Computed values

## Bi2PS in R-3m
DFT-r2SCAN results
V/N: 25 A^3/atom

## RuSn in Pm-3m
WC results
remark: doubtful
average DOS within approximately ±0.4 eV of the Fermi level: 0.437 states/eV per atom

## Ga4Te3Se3 in P1, P = 2 GPa
HISS results
V/N: 27 A^3/atom

## HfWVN3 in Imm2
PET-OMat-S (machine-learned potential) results
remark: without LO-TO splitting
top zone-centre optical mode: 623 cm⁻¹

## VMoIrAu in Pmmm, on the lattice of VMoIrRh
HSEsol results
average DOS within approximately ±0.2 eV of the Fermi level: 0.450 states/eV per atom
average Fermi velocity: 5.156 10⁵ m/s

## copper aluminium disulphide in P63/mmc, uniaxial strain ∥ [11-20]: +2.4%
DFT-PBEsol results
V/N: 19 A^3/atom
measured: unstrained CuAlS2 (I-42d): volume = 18.57 Å³/atom (diffraction)

## SrPdSb in P-6m2
DFT-r2SCAN results
phonon-limited basal-plane resistivity at room temperature: 15.35 uOhm cm
phonon-limited resistivity along the c axis at room temperature: 80.78 uOhm cm
dimensionless electron–phonon coupling λel-ph: 0.431
mean free path le of conduction electrons at room temperature: 7.897 nm

## lutetium oxyselenide in P-3m1, fixed Y2O2Se cell
DFT-HSE06 results
computed minimum vertical band gap: 2.872 eV

## ScAuAg in I4mm
PET-MAD-S 1.6 (machine-learned potential) results
V/N: 18 A^3/atom

## RbGaGeBrCl5 in P1
DFT-PBEsol results
mean high-frequency relative permittivity: 3.294
orientationally averaged refractive index in the long-wavelength limit: 1.815

## HfZr3Cu2 in P4mm
DFT-PBEsol results
average DOS within approximately ±0.2 eV of the Fermi level: 0.590 states/eV per atom
modulus of rigidity (Hill average): 51.91 GPa
VRH-averaged elastic modulus E: 136.4 GPa
elastic modulus C11: 195.4 GPa
elastic modulus C12: 72.33 GPa
elastic modulus C13: 100.0 GPa

## InBiSe2 in R3m
DFT-r2SCAN results
remark: without LO-TO splitting
top zone-centre optical mode: 158 cm⁻¹